| compound | symmetry | case | theory | remark | result | lab value |
|---|---|---|---|---|---|---|
| monoclinic Hg3BiSbS2Cl8 | Cm, #8 | - | PBEsol+D3(BJ) | - | calculated band gap Eg 2.75 eV | - |
| SnSSe | C2/m | sheet, 3 layers | PBE+D3(BJ) | - | hole effective mass (harmonic mean over directions) 0.742 m_0 | - |
| rhombohedral BaAl2B2O7 | R32, #155 | neutral V(O) (2-fold site), 48-atom supercell | DFT-PBEsol | - | mean outward NN displacement Δr around the defect -0.325 Å; maximum host-atom displacement 0.325 Å | - |
| Th2SeS5 | Pm | - | rVV10 | - | hole effective mass (harmonic mean over directions) 1.303 m_0; Hill-averaged shear modulus GH 14.37 GPa; polycrystalline Young's modulus (Hill) 37.85 GPa; highest Γ-point phonon frequency of the simulation cell 468.3 cm^-1; ThSe3–ThS3 mixing energy (P21/m endmembers as reference) -8.852 meV/atom; VRH Poisson's ratio 0.317 | - |
| TiP2S6 | Fdd2 | - | DFT-PBEsol | - | lattice parameter a 7.814 Å; b lattice parameter 11.29 Å; cell length c 21.00 Å | a = 7.44, b = 10.842, c = 21.535 Å (diffraction, on the paper's own axes) |
| ICl3F12 | Cm | - | rev-vdW-DF2 | - | V/N 15.4 Å^3/atom | - |
| monoclinic FeCo2Se4 | C2/m, #12 | (001) slab, 10.7-Å-thick slab | DFT-PBE | - | magnetic moment 0.12 μB/atom | - |
| monoclinic Al5InP3As3 | Cm, #8 | (010) slab, 6.0-Å-thick slab | DFT (LDA) | - | valence band maximum below the vacuum level 5.52 eV | - |
| rocksalt MgO | - | neutral V(O), 32-atom supercell | DFT-PBE | - | calculated largest Eg near the Fermi energy 3.012 eV; calculated E_LUMO − E_HOMO 3.012 eV | undoped MgO (rock salt, Fm-3m): band gap 7.7 eV |
| zincblende GaP | - | (110) slab, 7.8-Å-thick slab | WC | - | E_vac − E_CBM 4.09 eV | electron affinity 3.74 eV ((110) face, photoemission ionisation energy less the band gap) |
| trigonal EuGaAl2As | P3m1, #156 | Hg(Al) (7-fold site), site fraction 1/12 | DFT-PBEsol | - | cell spin magnetic moment 41.32 μB; maximum spin magnetic moment on a single atom 6.665 μB | - |
| trigonal GeSi3C3Sn | P3m1, #156 | (11-20) slab, 5.0-Å-thick slab | PET-OMAD-S (machine-learned potential) | - | surface energy γ 1.31 J m⁻² | - |
| TaMoSe4 | P-6m2 | neutral Se vacancy (next to 3 Mo), under -0.75% of biaxial strain in the (0001) plane, 24-atom cell | optB88-vdW | - | average DOS within approximately ±0.4 eV of the Fermi level 0.474 states/eV per atom | - |
| SnO | Pmn21 | - | MACE-MPA-0 (machine-learned potential) | doubtful: it includes the strain energy of another functional's geometry | formation energy per atom -1.32 eV/atom | SnO (tetragonal, P4/nmm): formation enthalpy -286 kJ/mol |
| trigonal Ga2AsSb | P3m1, #156 | Zn(Ga) (next to 3 As and 1 Sb), site fraction 1/18 | r²SCAN+D3(BJ) | doubtful: it includes the strain energy of another functional's geometry | energy of substitution 0.32 eV | - |
| CdZnSeTe | R3m | - | DFT-r2SCAN | - | V/N 28.7 Å^3/atom | - |
| MoReS4 | Pm | sheet, 2 layers | PBE+D3(BJ) | - | cleavage energy Ecl 0.59 J m⁻² | - |
| W6Re | C2/m | - | r²SCAN+rVV10 | - | formation energy per atom 0.03 eV/atom | - |
| rhombohedral Ti2NP | R-3m, #166 | (11-20) slab, 6.4-Å-thick slab | PET-OMAD-S (machine-learned potential) | - | surface energy γ 1.87 J m⁻² | - |
| Y4CaCdSe8 | F-43m | - | r²SCAN+rVV10 | - | CBM effective mass 0.31 m_0 | - |
| CrFeTe2 | Imm2 | (010) surface, 11.4 Å film | DFT-PBE | - | mean nearest-neighbour distance 2.612 Å; height difference between the highest and lowest nuclei in the film 11.34 Å; separation of the closest pair of atoms 2.381 Å | - |
| cubic SnS2 | Fd-3m, #227 | (001) slab, 10.4-Å-thick slab | LAK | - | E_vac − E_CBM 4.87 eV | SnS2 (2H polytype, hexagonal layered, P-3m1): electron affinity 4.16 eV (single crystal, (001) face, 300 K, IPES and XPS secondary electron cut-off) |
| MoNiP2 | P-3m1 | neutral P-on-Mo antisite, under +0.8% of biaxial strain in the (0001) plane (on the ordered crystal's own axes), 36-atom cell, from the pure elements | DFT-PBEsol | - | formation energy 2.83 eV | - |
| rhombohedral RuCo3Si4 | R3, #146 | Al(Si) (next to 6 Co, 1 Ru and 6 Si), 6.25% Al doping | DFT-PBEsol | - | lattice parameter a 6.317 Å; cell length c 7.845 Å; average of the 13 shortest interatomic distances from the doping site 2.605 Å; ΔV_atom/V_atom 0.546 % | - |
| VMoN2 | P-3m1 | O substituting for N, 1 in 18 | DFT-r2SCAN | doubtful: it includes the strain energy of another functional's geometry | energy of substitution -1.41 eV | - |
| monoclinic Ba2SbVO6 | Pm, #6 | - | HSEsol | - | maximum spin magnetic moment on a single atom 0.509 μB | - |
| InGaAlAs3 | - | film, in (010) orientation,, ~10 Å slab cut parallel to {100} of the tetragonal parent structure, with P occupying the outermost As sites | DFT-PBE | - | valence band maximum below the vacuum level 5.11 eV | - |
| hexagonal SrLa | P-6m2, #187 | (11-20) slab, 5.8-Å-thick slab | DFT-PBEsol | - | mean nearest-neighbour distance 3.426 Å; height difference between the highest and lowest nuclei in the film 4.410 Å; separation of the closest pair of atoms 2.812 Å | - |
| monoclinic YSc4InN6 | Cm, #8 | Sn(Sc) (site 3 of 4), site fraction 1/8 | DFT-PBEsol | - | energy of substitution 5.07 eV | - |
| rhombohedral PbSnSeTe | R3m, #160 | (11-20) slab, 4.4-Å-thick slab | HSE06@PBE | - | valence band maximum below the vacuum level 4.91 eV | - |
| Zn | - | film, in (10-10) orientation,, t ≈ 11 Å, outermost Zn atoms replaced with In | DFT-PBEsol | - | average DOS within approximately ±0.2 eV of the Fermi level 0.346 states/eV per atom | - |
| monoclinic Cd2Zn2SiGeS8 | C2/m, #12 | - | PET-MAD-S 1.6+D3(BJ) (machine-learned potential) | - | Hill-averaged shear modulus GH 26.54 GPa; polycrystalline Young's modulus (Hill) 72.00 GPa; highest Γ-point phonon frequency of the simulation cell 428.0 cm^-1; CdZnGeS4–CdZnSiS4 mixing energy (Imma endmembers as reference) -0.042 meV/atom; VRH Poisson's ratio 0.356; longitudinal wave velocity of the polycrystalline aggregate 5.236 km/s | - |